First-principles data

Calculations on Al2Co3Ta3 (space group R32) with DFT (LDA) yield a computed band gap of 0.00 eV.
Calculations on AuAgRb2Cs2P2 (space group C2) (under +2.4% shear between [010] and [100]) with TASK yield a computed smallest direct gap of 1.846 eV.
With rev-vdW-DF2, we obtain for ordered Zr0.75Ti0.25S2 (space group R-3m) (at p = 1 GPa) (remark: doubtful: the gap is so narrow that the bands may be inverted) an electron effective mass of 0.45 m_e.
With MACE-MPA-0 (machine-learned potential), we obtain for Ba2SrIn3Ge3H3 (space group R3) a lowest optical phonon at the zone centre (negative if imaginary) of 55.88 cm⁻¹.
With HISS, we obtain for BaMgO2 (space group P4/mmm) an elastic constant C33 of 188.9 GPa, an elastic constant C44 of 57.44 GPa, a Poisson's ratio (Hill average) of 0.271, a longitudinal speed of sound in a polycrystal of 5.954 km/s, a transverse speed of sound in a polycrystal of 3.338 km/s and an elastic Debye temperature of 435.2 K.
Calculations on Ni4VHf3 (space group P4/mmm) with MACE-MPA-0 (machine-learned potential) yield a volume of 15.1 Å³/atom.
With DFT-r2SCAN, we obtain for CrTa2Ba3O9 (space group P-3m1) (uniaxial strain ε = +1% along [0001]) a density of states within about 0.4 eV of the Fermi level of 0.147 states/eV per atom, a largest spin moment on one atom of 2.319 μB, an energy relative to the unstrained cell of 1.086 meV/atom and a uniaxial stress, positive in tension of 2.589 GPa.
Calculations on BaAuCdGe2 (space group I-4m2) with rSCAN (remark: doubtful: it includes the strain energy of another functional's geometry) yield a formation energy of -0.47 eV/atom.
With DFT-PBEsol, we obtain for AlFeNbMg (space group F-43m) (constrained to the MgNbRuAl lattice) (remark: doubtful) a hole mass (harmonic mean over directions) of 0.943 m_e.
Calculations on ordered CaHf0.5Zr0.5Sb2 (space group P2/m) with DFT-HSE06 yield a density of states within about 0.2 eV of the Fermi level of 0.139 states/eV per atom.
With MACE-MPA-0 (machine-learned potential), we obtain for wolframite TaInO4 (space group P2/c) (under +2.25% shear between [100] and [010]) an energy relative to the unstrained cell of 1.019 meV/atom and a shear stress of 1.168 GPa.
With DFT-r2SCAN, we obtain for cubic MnCaO3 (remark: not the ground state) a density of 4.574 g/cm³, a mean distance to the nearest neighbour of 2.020 Å, a lattice constant a of 3.731 Å and a mean distance from the Mn site to its 6 nearest neighbours of 1.865 Å.
With SCAN, we obtain for B11 AuTi (uniaxial strain ε = +1.6% along [001]) a volume of 16.6 Å³/atom. In the lab, unstrained AuTi (Pm-3m) shows a volume of 17.23 Å³/atom (diffraction).
With DFT-HSE06, we obtain for ScCuBe2Te4 (space group I-42m) a volume of 26.3 Å³/atom.
Calculations on AgMnSrP (space group P4/nmm) with DFT-r2SCAN yield a magnetic moment of 0.56 μB/atom.
With DFT-r2SCAN, we obtain for LaAlAs2O6 (space group R-3) a volume of 12.6 Å³/atom.